When chalcopyrite zinc germanium phosphide (#122) is calculated with revPBE+D3 (remark: of the electrons alone, at long wavelengths), the index of refraction is 3.39 and the birefringence is 0.0384. Experimentally, it has a refractive index of 3.1 (chalcopyrite, mid-infrared) and a size of the birefringence of 0.0397 (single crystal, long-infrared value).

When YbNaP2S6 (#2) is calculated with r2SCAN+D3, the unit-cell edge length a is 6.830 Å, the unit-cell parameter b is 7.039 Å, the lattice parameter c is 9.072 Å, the interaxial angle alpha is 87.47 degrees, the β is 87.66 degrees and the unit-cell parameter γ is 88.47 degrees.

When α-NiS (P63/mmc) is calculated with r²SCAN, the cell volume per atom is 14.1 Å³ per atom. Measurements on it find a volume of 13.71 Å³/atom (300 K, diffraction).

When ilmenite NaBiO3 (R-3) is calculated with r2SCAN+D3, the computed energy band gap is 1.76 eV. Experiment gives NaBiO3 (R-3) a band gap of 2.62 eV.

When Cu2BaGeS4 (#152) is calculated with SCAN, the enthalpy of formation is -0.96 eV per atom.

We ran revTPSS on Fe2BP3O12 (P63/m) and found that its enthalpy of formation is -1.97 eV per atom.

When SnSr2S3F2 (#62) is calculated with SCAN, the cell volume per atom is 20.7 Å³ per atom. When it is measured, the volume is 20.79 Å³/atom (diffraction).

We ran r2SCANh on K2ReH9 (potassium nonahydridorhenate) (#189) and found that its enthalpy of formation is -0.34 eV per atom.